crystal	space group	case	experimental value	method	remark	result
PdPtSe2S2	-	two-dimensional structure, uniaxial ε = +1.5% along the shortest lattice translation	-	PBE	-	EA 4.32 eV
indium(III) antimonide-I	-	-	shear modulus = 22.1 GPa (isotropic average of measured elastic constants), Young's modulus = 61.9 GPa (zincblende, isotropic polycrystal average), C11 = 67.2 GPa (single crystal, 298 K, adiabatic), C12 = 36.7 GPa (zincblende, 298 K), C44 = 30.2 GPa (cubic, single crystal, 298 K), Poisson's ratio = 0.298 (isotropic average of measured elastic constants)	PBEsol	-	Hill shear modulus 20.67 GPa; Young's modulus (Voigt–Reuss–Hill average) 53.39 GPa; second-order elastic constant C11 61.04 GPa; second-order elastic constant C12 33.41 GPa; second-order elastic constant C44 27.09 GPa; Poisson's ratio from the Hill-averaged bulk and shear moduli 0.291
Cd5Al3	F222	-	-	PBEsol	doubtful	density of states within about 0.2 eV of the Fermi energy 0.359 states/eV per atom
ordered LaAl1.5In0.5	Pmm2	+1% biaxial strain parallel to (001)	-	PBEsol	-	a-axis lattice constant 3.862 angstrom; b 4.739 angstrom; length of lattice vector c 8.105 angstrom; density 5.302 g cm⁻³; mean nearest-neighbor separation 2.878 angstrom; minimum distance from In to its nearest neighbors 2.752 angstrom
ordered In0.5Al0.5P0.5As0.5	Pmm2	-	-	PBE	-	calculated lowest direct bandgap 0.909 eV
Sc3In2N5	I4/mmm	-	-	r2SCAN	-	reciprocal of the direction-averaged inverse hole effective mass 0.544 m0
SnMnFe3O7	P63	-	-	PBE+U	-	a-axis lattice constant 8.107 angstrom; length of lattice vector c 5.102 angstrom
InGa2N2As	P3m1	-2% biaxial strain parallel to (11-20)	-	PBEsol	-	a-axis lattice constant 3.509 angstrom; length of lattice vector c 8.763 angstrom; density 6.236 g cm⁻³; mean nearest-neighbor separation 2.069 angstrom; minimum distance from In to its nearest neighbors 2.150 angstrom; longest In–X distance (X = first-shell neighbor) 2.161 angstrom
GaAl2N3	C222	-	-	LDA	-	reciprocal of the direction-averaged inverse hole effective mass 0.614 m0
tetragonal zircon BVO	-	-1.2% [110] uniaxial strain	-	GLLB-SC	-	conduction-band effective mass 1.53 m0
Pb2F2ClBr	P4mm	+3% [100] uniaxial strain	-	optB86b-vdW	-	conduction-band effective mass 0.45 m0
CsCu3S2	P-3m1	-4.5% [1-100] uniaxial strain	-	PBE	-	reciprocal of the direction-averaged inverse hole effective mass 0.694 m0; strain-induced change in total energy 3.475 meV/atom; axial stress under uniaxial loading (tensile positive) -0.795 GPa
ordered ZnS0.5Se0.5	P3m1	+2.25% biaxial strain parallel to (0001)	-	PBEsol	-	conduction-band effective mass 0.14 m0
Al5N3As2	I-4m2	-	-	PBEsol	-	density 3.768 g cm⁻³; mean nearest-neighbor separation 2.035 angstrom; a-axis lattice constant 3.403 angstrom; length of lattice vector c 24.87 angstrom; average distance from the N site to its 4 nearest neighbors 1.950 angstrom
Ba2LaSbO6	R-3	+1% biaxial strain parallel to (0001)	-	LDA	-	conduction-band effective mass 0.66 m0
Pt2Ge	P63/mmc	-	-	r2SCAN	-	enthalpy of formation -0.21 eV/atom
TiWSn4	Fdd2	+3% biaxial strain in the (001) plane	-	PBEsol	-	average volume per atom 21.6 Å³/atom
Al3PAs2	P3m1	biaxially strained by +1.5% in the (11-20) plane, cell otherwise fixed	-	PBE	-	reciprocal of the direction-averaged inverse hole effective mass 0.275 m0; strain-induced change in total energy 5.321 meV/atom; direction-averaged in-plane stress σip (positive for tension) 2.487 GPa
La3NbO7	Cmcm	-4.5% strain along the [100] axis, no transverse cell relaxation	-	PBE	doubtful	conduction-band effective mass 1.36 m0
ordered Mo0.5W0.5Te2	-	two-dimensional structure, under an in-plane biaxial strain of -1.5%	-	Stillinger-Weber (force field)	without LO-TO splitting	highest Γ-point phonon frequency 315 cm⁻¹
In5Ga2PAs6	R3m	-	-	PBEsol	-	enthalpy of formation -0.21 eV/atom
cubic perovskite PTO	-	starting symmetry: Pmmm	-	LDA	doubtful: it includes the strain energy of another functional's geometry	structural energy difference relative to the P4mm form -9.83 meV/atom
scandium tantalate (ScTaO4)	P-4m2	-	-	revPBE	-	calculated lowest direct bandgap 3.005 eV
SrPtAs	P63/mmc	-2.4% [1-100] uniaxial strain	-	PET-OMat-S (machine-learned potential)	without LO-TO splitting	highest Γ-point phonon frequency 210 cm⁻¹